PET-OMat-S (machine-learned potential) gives CsTiSe₂ (cesium titanium selenide) (C2/c) (under biaxial strain of -1% in the (100) plane) a volume per atom of 37.1 Å³/atom.

HSE06 predicts that ZnNa₂SiTe₄ (I4̄) (remark: doubtful: it relaxed to a cell whose proportions differ from the given one's by over 8%) has a volume per atom of 33.3 Å³/atom.

EAM (force field) predicts that intermetallic AgCu (P2₁/m) has a volume per atom of 14.5 Å³/atom.

PBEsol predicts that La₃SnC₂ (lanthanum tin carbide) (I4/mmm) has a volume per atom of 23.8 Å³/atom.

r2SCAN gives hcp Cu (P63/mmc) (+4.5% biaxial strain in the (0001) plane) a volume per atom of 12.2 Å³/atom. Experiment gives unstrained Cu (Fm-3m) a volume of 11.81 Å³/atom (diffraction).

MACE-MPA-0 (machine-learned potential) gives ordered Cu₂Zn₀.₅Cd₀.₅SiS₂Se₂ (P1) (+0.5% uniaxial strain parallel to [010]) a volume per atom of 20.8 Å³/atom.

MACE-MPA-0 (machine-learned potential) gives SrTa₄O₁₁ (strontium tantalum oxide) (P6₃22) (+1% uniaxial strain parallel to [11̄00]) a volume per atom of 13.5 Å³/atom. Experiment gives unstrained SrTa4O11 (P6322) a volume of 13.05 Å³/atom (295 K, diffraction).

PBEsol predicts that In₂CdS₄ (indium cadmium sulfide) (Fd3̄m) has a volume per atom of 22.9 Å³/atom. Measurements on In2CdS4 (Fd-3m) find a volume of 22.48 Å³/atom (diffraction).

r2SCAN gives TiNi₂Si₃ (titanium nickel silicide) (I4/mmm) a volume per atom of 13.3 Å³/atom.

PET-OMAD-S (machine-learned potential) predicts that CuBaPS₄ (I4̄) (under biaxial strain of +1.5% in the (001) plane) has a volume per atom of 25.3 Å³/atom.

PBEsol gives Sr2SnO4 (P21/c) (-0.8% uniaxial strain along [010]) a volume per atom of 16.2 Å³/atom.

r2SCAN predicts that MgMn2Hg2Te5 (Cm) (spins ferromagnetic) has a volume per atom of 33.7 Å³/atom.

PBEsol gives Ba₆Pd₅O₁₅ (barium palladium oxide) (R32) a volume per atom of 14.9 Å³/atom.

r2SCAN+D3(BJ) predicts that C3H5N3O8 (Cmc21) (-0.5% biaxial strain in the (001) plane) has a volume per atom of 9.9 Å³/atom. In the lab, unstrained C3H5N3O8 (Cmc21) shows a volume of 10.48 Å³/atom (293 K, diffraction).

r2SCAN predicts that ordered Ga₀.₈₇₅Al₀.₁₂₅N (Cm) (at 6 gigapascals) has a volume per atom of 11.0 Å³/atom.

r2SCAN gives intermetallic TaW₇ (Cmmm) a volume per atom of 16.1 Å³/atom.